Calculated properties

crystal  space group  case  method  remark  result  experiment
Mg$_{3}$ZrPd$_{4}$  P4/mmm  -  DFT-PBEsol  -  formation enthalpy -0.68 eV/atom  -
Cs2CaH2F2  I4/mmm  -  PBE0+SOC  -  calculated min. direct gap 5.274 eV; isotropic shear modulus μ (Hill approximation) 13.76 GPa; Young's modulus (Voigt–Reuss–Hill average) 34.41 GPa; elastic modulus C$_{11}$ 60.67 GPa; elastic modulus C$_{12}$ 15.98 GPa; elastic modulus C$_{13}$ 9.32 GPa  -
Lu$_{2}$C$_{3}$N$_{6}$  C2/m  -  MS1  -  electron effective mass m* 0.79 m_0  -
Rb$_{2}$AgRhH$_{6}$  P$\bar{3}$m1  -4.5% equibiaxial strain in (0001)  PET-MAD-S 1.6 (machine-learned potential)  -  cell volume per atom 15.0 Å³/atom  -
CaCdSi  P4/nmm  on the lattice of CaMgSi  AM05  -  average DOS within approximately ±0.2 eV of the Fermi level 0.221 states/eV per atom  -
VMoSb$_{4}$  Cm  -  PET-OMAD-S (machine-learned potential)  without LO-TO splitting  highest-frequency Γ mode without LO–TO splitting 276 1/cm  -
InBPSb  R3m  -0.5% uniaxial strain along [0001]  DFT-PBEsol  -  elastic strain energy 0.333 meV atom⁻¹; σ (uniaxial, tension positive) -0.857 GPa  -
TiIrPt$_{2}$  P4/mmm  -  HSEsol  -  calculated electronic band gap 0.00 eV  -
Nb4W  I4/m  +0.75% biaxial strain in the (001) plane  DFT-r2SCAN  without LO-TO splitting  highest-frequency Γ mode without LO–TO splitting 218 1/cm  -
Ti$_{6}$PdSn  Pm$\bar{3}$  -  DFT-r2SCAN  -  ρ 6.298 g/cm³; mean nearest-neighbour (NN) spacing 2.574 Å; lattice parameter a 5.131 Å; Sn-site bond length averaged over the 12 nearest neighbours 2.889 Å  -
CsGeF3  P21/m  -  DFT-PBEsol  -  formation enthalpy -2.49 eV/atom  -
Zr$_{6}$Ge$_{2}$Al  P$\bar{6}$2m  -  PET-OMAD-S (machine-learned potential)  -  bulk elastic modulus 108 GPa  -
AlIn$_{2}$AuO$_{6}$  P$\bar{1}$  -  MACE-MPA-0 (machine-learned potential)  -  isotropic shear modulus μ (Hill approximation) 62.79 GPa; Young's modulus (Voigt–Reuss–Hill average) 165.3 GPa; Voigt-Reuss-Hill Poisson ratio ν$_{VRH}$ 0.316; polycrystalline longitudinal elastic wave velocity v$_{l}$ 5.471 km s⁻¹; transverse acoustic velocity v$_{T}$ in polycrystalline form 2.837 km s⁻¹; Debye temperature from elastic constants 416.4 K  -
LuAlSi$_{2}$  P$\bar{3}$m1  -  DFT-HSE06  -  calculated electronic band gap 0.00 eV  -
Sr2SnSiGe  Pm  -  DFT-r2SCAN  -  ρ 4.713 g/cm³; mean nearest-neighbour (NN) spacing 2.843 Å; mean bond length at the Ge site for 2-fold coordination 2.439 Å; mean bond length at the Si site for 2-fold coordination 2.439 Å  -
CaZnO$_{2}$  Pnma  -  r2SCAN+D3(BJ)  -  calculated electronic band gap 2.67 eV  -
In$_{3}$Ga$_{3}$P$_{4}$Sb$_{2}$  P3m1  +4.5% shear, axes [11$\bar{2}$0] and [1$\bar{1}$00]  PET-OMat-S (machine-learned potential)  without LO-TO splitting  highest-frequency Γ mode without LO–TO splitting 336 1/cm  -
Nb$_{3}$MoAl$_{2}$C$_{2}$  P3m1  -  optB88-vdW  doubtful: it includes the strain energy of another functional's geometry  formation enthalpy -0.49 eV/atom  -
CdHgZn4Se2Te4  P2  -  PET-OMat-S (machine-learned potential)  -  cell volume per atom 26.6 Å³/atom  -
NbRuSi  P$\bar{6}$m2  -  rev-vdW-DF2  -  average DOS within approximately ±0.2 eV of the Fermi level 0.535 states/eV per atom; Fermi velocity averaged over the Fermi surface 5.304 10⁵ m/s; isotropic shear modulus μ (Hill approximation) 85.85 GPa; Young's modulus (Voigt–Reuss–Hill average) 228.6 GPa; elastic modulus C$_{11}$ 385.6 GPa; elastic modulus C$_{12}$ 232.8 GPa  -
SrCaGe  F-43m  -  DFT (LDA)  -  min. optical phonon freq. at Γ (imag. as negative) 138.9 1/cm  -
MgRuGa  Pmmm  -  DFT-PBEsol  -  calculated electronic band gap 0.00 eV  -
LiTlZrF$_{6}$  P312  +1.5% equibiaxial strain in (0001)  PBEsol0  -  calculated electronic band gap 7.61 eV  -
KNaZnTe2  I-4m2  -  DFT-r2SCAN  -  lattice parameter a 4.568 Å; c-axis length 15.11 Å; ρ 4.031 g/cm³; mean nearest-neighbour (NN) spacing 3.046 Å; mean bond length at the Na site for 4-fold coordination 2.848 Å  -
tin ditelluride  P2$_{1}$/c  -  r2SCAN+D3(BJ)  -  ρ 5.568 g/cm³; mean nearest-neighbour (NN) spacing 2.775 Å; lattice parameter a 7.321 Å; b-axis lattice constant 8.737 Å; c-axis length 7.320 Å; β (conventional cell) 107.7 °  -
KRuSe$_{2}$  R3m  -  DFT-r2SCAN  without LO-TO splitting  highest-frequency Γ mode without LO–TO splitting 220 1/cm  -
MgZn$_{4}$SSe$_{4}$  I$\bar{4}$m2  [001] axis strained uniaxially by +2%  DFT-HSE06  -  mean lateral strain ε$_{lat}$ -0.732 %  -
magnesium aluminum oxide  Imma  -  DFT-r2SCAN  -  cell volume per atom 9.3 Å³/atom  MgAl2O4 (Fd-3m): volume 9.87 Å³/atom (diffraction)
CaMgAu$_{2}$  P4/mmm  -  HISS  without LO-TO splitting  highest-frequency Γ mode without LO–TO splitting 232 1/cm  -
KLi$_{2}$CuO$_{2}$  I4/mmm  -  SevenNet-l3i5 (machine-learned potential)  -  cell volume per atom 13.4 Å³/atom  -
FrRbAg$_{2}$Se$_{2}$  C2/m  -  DFT-r2SCAN  -  lattice parameter a 7.933 Å; b-axis lattice constant 4.584 Å; c-axis length 10.45 Å; ρ 5.960 g/cm³; mean nearest-neighbour (NN) spacing 3.002 Å; mean bond length at the Se site for 3-fold coordination 2.646 Å  -
Zr$_{3}$In$_{2}$Al  P4/mmm  -  AM05  -  cell volume per atom 20.3 Å³/atom  -